| crystal | space group | case | expt. | theory | remark | result |
|---|---|---|---|---|---|---|
| GeO4Th | I4_1/a, no. 88 | - | GeO4Th (I41/amd): volume 14.24 Å³/atom (diffraction) | r2SCAN+rVV10 | - | mean atomic volume 12.7 A^3/atom |
| C16IrW15 | Fmm2, no. 42 | compare: mixture | - | PBEsol against the same mixture relaxed again | - | PBEsol energy relative to the mixture of competing phases 62 meV atom⁻¹ |
| Na2Cu2ThSe4 | C2/m | - | - | HSE06 | - | calculated energy gap 1.49 eV |
| CdMg2Se2Te | Cc, no. 9 | - | - | r2SCAN+rVV10 | - | density ρ 4.28 g/cc; signed distance to the hull of all other phases (positive above) 63 meV atom⁻¹; cohesive energy Ec 3.24 eV/atom |
| Pd4SbSi(102) surface | Pnma, no. 62 | - | - | r2SCAN | - | surface energy γ 1.13 J/m² |
| BiMg2O6V | Cmcm, no. 63 | - | - | a hybrid's calculation of manganese's light (HSE06 ΔSCF on r2SCAN+U's structure, scaled to measurement) | - | emission energy Eem of Mn²⁺ 1.494 eV |
| GaK3O8V2(0001) surface | P-3m1, no. 164 | - | - | HSE06, as a correction to r2SCAN+rVV10 | about 0.5 eV more on a face of like energy; the crystal distorts in a learned potential | ionisation potential at the HSE06 level 6.99 eV; HSE06 electron affinity of the most stable surface 2.01 eV |
| Sb4Sc5Te | I4/m, no. 87 | - | - | r2SCAN+rVV10 | - | mean atomic volume 25.1 A^3/atom |